DFT results

At the PBEsol level, tetragonal ordered Mg0.5Zn0.5O [#115] ((100) biaxial strain, ε = +1%) shows a c-axis lattice parameter of 4.525 Å, a calculated density of 4.230 g/cm³, an average nearest-neighbor distance ⟨d_NN⟩ of 1.976 Å, a shortest bond length from Mg to its first coordination sphere of 1.971 Å, a longest Mg bond length in the first coordination shell of 1.977 Å and an ε_⊥ (normal to the (100) plane) of -0.939 %.
According to PBEsol, tetragonal ordered CdSe0.25Te0.75 [#115] (remark: doubtful) has a c-axis lattice parameter of 12.73 Å.
According to PBEsol, tetragonal barium peroxide [#139] (under an applied pressure of 5 GPa) (remark: doubtful) has a c-axis lattice parameter of 6.621 Å. Measurements on BaO2 (I4/mmm) at ambient pressure find a = 3.811, c = 6.822 Å (diffraction).
According to PBEsol, hcp zinc [#194] (+2.4% strain applied along the [11-20] axis) (remark: doubtful: the k-mesh, or the interpolation on it, may be too coarse) has a c-axis lattice parameter of 4.613 Å, a calculated density of 7.652 g/cm³, an average nearest-neighbor distance ⟨d_NN⟩ of 2.648 Å, a shortest bond length from Zn to its first coordination sphere of 2.648 Å, a longest Zn bond length in the first coordination shell of 2.782 Å and an average strain perpendicular to the loading direction of -0.555 %. Measurements on unstrained Zn (hexagonal, P63/mmc) find a density of 7.133 g/cm³ (293 K). Measurements on unstrained Zn (η, hexagonal, P63/mmc) find a = 2.659, c = 4.935 Å.
At the PBEsol level, tetragonal HfSiC2 [#115] (-3% strain applied along the [100] axis) shows a c-axis lattice parameter of 4.858 Å, a calculated density of 7.532 g/cm³, an average nearest-neighbor distance ⟨d_NN⟩ of 1.972 Å, a shortest bond length from C to its first coordination sphere of 1.911 Å, a longest C bond length in the first coordination shell of 2.133 Å and an average strain perpendicular to the loading direction of 0.674 %.
According to PBEsol, w-boron nitride [#186] ((10-10) biaxial strain, ε = +1%) has a c-axis lattice parameter of 4.247 Å, a calculated density of 3.439 g/cm³, an average nearest-neighbor distance ⟨d_NN⟩ of 1.561 Å, a shortest bond length from B to its first coordination sphere of 1.561 Å, a longest B bond length in the first coordination shell of 1.591 Å and an ε_⊥ (normal to the (10-10) plane) of -0.209 %. Measurements on unstrained BN (w-BN, P63mc) find a = 2.55, c = 4.213 Å (298 K, X-ray structural analysis). Measurements on unstrained BN (wurtzite, P63mc) find a density of 3.48 g/cm³ (300 K).
According to PBEsol, rhombohedral sodium azide (+1% strain applied along the [11-20] axis) has a c-axis lattice parameter of 15.24 Å, a calculated density of 1.844 g/cm³ and an average nearest-neighbor distance ⟨d_NN⟩ of 1.512 Å. In the lab, unstrained NaN3 (F5_1, trigonal, R-3m) shows a density of 1.846 g/cm³. In the lab, unstrained NaN3 (β, R-3m) shows a = 3.646, c = 15.223 Å (single crystal, X-ray diffraction).
According to PBEsol, tetragonal ordered AlP0.5Sb0.5 [#115] (-1% strain applied along the [100] axis) has a c-axis lattice parameter of 5.842 Å, a calculated density of 3.527 g/cm³, an average nearest-neighbor distance ⟨d_NN⟩ of 2.464 Å, a shortest bond length from Sb to its first coordination sphere of 2.606 Å, a longest Sb bond length in the first coordination shell of 2.611 Å and an average strain perpendicular to the loading direction of 0.255 %.